With PET-OMAD-S (machine-learned potential), we obtain for V2CuC (R3m) a formation energy of -0.3 eV atom⁻¹.

With DFT (PBEsol), we obtain for Rh2 Sc2 Zn1 (Immm, orthorhombic) a V/N of 17 A^3/atom.

With r2SCAN meta-GGA, we obtain for LaNb2Ru3 (P4/mmm) (+1.6% biaxial strain in the (100) plane) a lattice parameter c of 10.93 Å, a density of 9.437 g cm⁻³, an average nearest-neighbor distance of 2.741 Å, a shortest Ru–neighbor distance in the first coordination shell of 2.625 Å, a d_max from Ru to its first coordination shell of 3.218 Å and a perpendicular strain ε⊥ along the (100) normal of -0.836 %.

With GFN1-xTB (tight binding), we obtain for Ga4SiO4 (I-4) a softest optical mode frequency at q = 0 (negative if unstable) of 76.94 cm-1.

With DFT (PBEsol), we obtain for Y2MoO6 (I-42m) a V/N of 14 A^3/atom. Measurements on Y2MoO6 (C2/c) find a volume of 12.70 Å³/atom (diffraction).

Calculations on InS (Pnnm) (+0.5% biaxial strain in the (100) plane) with PET-OMat-S (machine-learned potential) yield a strain energy of 0.226 meV per atom and a half-trace of the in-plane stress tensor (compression negative) of 0.222 GPa.

With r2SCAN meta-GGA, we obtain for Al1 Au2 In1 S2 Se2 (P1, triclinic) (remark: without LO-TO splitting) a highest Γ-point phonon frequency of 413 cm-1.

Calculations on Sr2AlNbO6 (I4/m) (+2.4% uniaxial strain along [110], other dimensions held) with r2SCAN meta-GGA (remark: doubtful) yield a calculated smallest valence-to-conduction band gap at the same k-point of 3.380 eV.

Calculations on Ge3 Pt2 Si1 (Pm, monoclinic) with vdW-DF3-opt2 yield a formation energy of -0.4 eV atom⁻¹.

Calculations on Rh1 Ru1 Zn1 Zr1 (Pmmm, orthorhombic) with r2SCAN meta-GGA yield a D(E) averaged from about 0.2 eV below to about 0.2 eV above EF of 0.509 states/eV per atom, a mean Fermi speed of 4.281 10⁵ m/s, an unscreened plasma energy averaged over polarisation directions of 4.662 eV and a direction-averaged resistivity scaling figure of merit (ρ0λ) of 12.62 10⁻¹⁶ Ω m².

With HSEsol, we obtain for Ag2 O4 Si1 Zn1 (I4̄, tetragonal) a V/N of 13 A^3/atom. Experiment gives Ag2 O4 Si1 Zn1 (Pc) a volume of 12.98 Å³/atom (diffraction).

With GFN1-xTB (tight binding), we obtain for PbSe2 (I4/mcm) (+1.5% uniaxial strain along [100], other dimensions held) (remark: without LO-TO splitting) a highest Γ-point phonon frequency of 297 cm-1.

Calculations on As2 O1 Zr2 (C2/m, monoclinic) with MS0 yield a D(E) averaged from about 0.2 eV below to about 0.2 eV above EF of 0.169 states/eV per atom.

With PET-OMAD-S (machine-learned potential), we obtain for Hf2Sn (I4/mmm) (remark: without LO-TO splitting) a highest Γ-point phonon frequency of 154 cm-1.

Calculations on WC-type ZrTe (+1.5% axial strain in the [112̄0] direction) with DFT-LDA yield a D(E) averaged from about 0.2 eV below to about 0.2 eV above EF of 0.152 states/eV per atom, a mean Fermi speed of 2.677 10⁵ m/s, a strain energy of 1.564 meV per atom and an axial stress under uniaxial loading (tensile positive) of 1.433 GPa.

Calculations on AlB2-type VB₂ (P6/mmm, hexagonal) with TPSS yield a formation energy of -0.8 eV atom⁻¹. In the lab, it shows a formation enthalpy of -48.7 kcal/mol (298 K).

Calculations on B1 Cd2 Cl2 Cs1 O3 (R32, rhombohedral) with r2SCAN meta-GGA yield a conduction-band effective mass of 0.54 m₀.

With MACE-MPA-0 (machine-learned potential), we obtain for Nb2MoCu (P4/mmm) a V/N of 16 A^3/atom.

Calculations on Bi2 Ge1 Te4 (R3̄m, rhombohedral) (-0.75% axial strain in the [11̄00] direction) with rVV10 yield a V/N of 34 A^3/atom. Experiment gives unstrained Bi2 Ge1 Te4 (R-3m) a volume of 29.61 Å³/atom (diffraction).

With HISS, we obtain for Ni3 Pt1 (R3̄m, rhombohedral) (+4.5% [11̄00]/[0001] shear strain) (remark: doubtful: the cell isn't fully relaxed) a D(E) averaged from about 0.2 eV below to about 0.2 eV above EF of 0.170 states/eV per atom, an electron spin polarization in an energy window around EF of 38.12 %, a maximum atom-resolved spin moment of 1.225 μB, a strain energy of -11.10 meV per atom and a shear stress component of 1.306 GPa.

With GW (G0W0 from r2SCAN), we obtain for Cd1 S6 Sn5 (C2/m, monoclinic) a calculated smallest valence-to-conduction band gap at the same k-point of 0.613 eV.

With LC-ωPBE, we obtain for BeZnSe2 (R3m) a calculated smallest valence-to-conduction band gap at the same k-point of 8.186 eV.

With MACE-MPA-0 (machine-learned potential), we obtain for TaMoN2 (Pmm2) a V/N of 10 A^3/atom.

Calculations on Ba1 La2 Ru1 Y1 (P4/mmm, tetragonal) with HSE06 hybrid DFT yield a calculated E_gap of 0.0 eV.